PBE0 predicts that B1 RbF has a volume of 23.0 Å³/atom. In experiments on it, the volume is 22.43 Å³/atom (diffraction).